{"formula": "CsCl-type cobalt monosilicide", "case": "on the lattice of CoAl", "xc": "PBEsol", "magnetization M [μB/atom]": 0.30}
{"formula": "PtCs3O2", "sg": "P42/mnm", "xc": "MACE-MPA-0 (machine-learned potential)", "E_f [eV per atom]": -1.04}
{"formula": "AlBN2", "sg": "P-6m2", "xc": "rVV10", "E_f [eV per atom]": -0.52}
{"formula": "β-AuTi3", "sg": "Pm-3n", "case": "+1.6% biaxial strain in the (001) plane, other dimensions held", "xc": "EAM (force field)", "ΔE vs. the undeformed cell [meV/atom]": 7.122, "⟨σ∥⟩ (tension positive) [GPa]": 3.729}
{"formula": "indium monotelluride (InTe)", "sg": "Fm-3m", "case": "at 4.5 GPa", "xc": "PBE+D3", "atomic volume [Å^3/atom]": 27.7, "observed": "InTe (Fm-3m) at ambient pressure: volume = 29.22 Å³/atom (diffraction)"}
{"formula": "HfTi2Ta2N5", "sg": "R3m", "xc": "MACE-MPA-0 (machine-learned potential)", "elastic tensor component C44 [GPa]": 146.7, "Poisson's ratio (Voigt–Reuss–Hill average)": 0.349, "polycrystalline longitudinal sound velocity [km s⁻¹]": 6.003, "transverse acoustic velocity vT in polycrystalline form [km s⁻¹]": 2.892, "Debye temperature derived from elastic moduli [K]": 442.1}
{"formula": "ordered Hg0.25Cd0.75S0.5Te0.5", "sg": "P3m1", "xc": "Stillinger-Weber (force field)", "remark": "without LO-TO splitting", "highest optical phonon frequency at Γ [cm-1]": 349}
{"formula": "T′-La2PdO4", "sg": "I4/mmm", "case": "at 8 GPa", "xc": "PET-OMat-S (machine-learned potential)", "atomic volume [Å^3/atom]": 14.2, "observed": "La2PdO4 (I4/mmm) at ambient pressure: volume = 14.82 Å³/atom (diffraction)"}
{"formula": "MoSeTe", "case": "sheet, +1.2% biaxial strain in its plane", "xc": "r2SCAN", "VBM depth below vacuum [eV]": 5.28}
{"formula": "Al2GaYN4", "sg": "P3m1", "case": "-3% uniaxial strain along [0001]", "xc": "PBE", "lowest zone-centre optic mode frequency (negative when imaginary) [cm-1]": 76.01, "mean high-frequency relative permittivity": 5.909, "long-wavelength index of refraction (isotropic average)": 2.431, "birefringence (ne − no)": -0.098}
{"formula": "FeCuK2H6", "sg": "P4/mmm", "xc": "AM05", "E_f [eV per atom]": 0.01}
{"formula": "Pd6GeBi", "sg": "R-3m", "case": "-1.5% biaxial strain in the (0001) plane", "xc": "r2SCAN", "strain perpendicular to the (0001) plane [%]": 1.729}
{"formula": "Al2TlCAs", "sg": "P4mm", "case": "+3% biaxial strain in the (001) plane, other dimensions held", "xc": "PET-OMat-S (machine-learned potential)", "ΔE vs. the undeformed cell [meV/atom]": 16.84, "⟨σ∥⟩ (tension positive) [GPa]": 4.019}
{"formula": "Co8MoNbTa2", "sg": "P3m1", "case": "+1.6% uniaxial strain along [0001]", "xc": "PBE", "magnetization M [μB/atom]": 0.48}
{"formula": "InAg2Mg", "sg": "Fm-3m", "xc": "LDA", "near-Fermi-level density of states (DOS, window half-width ≈ 0.2 eV) [states/eV per atom]": 0.203, "avg. Fermi velocity vF [10⁵ m/s]": 14.37}
{"formula": "ordered Rb0.5Li0.5TaO3", "sg": "Fm-3m", "case": "at 10 GPa", "xc": "AM05", "atomic volume [Å^3/atom]": 12.0}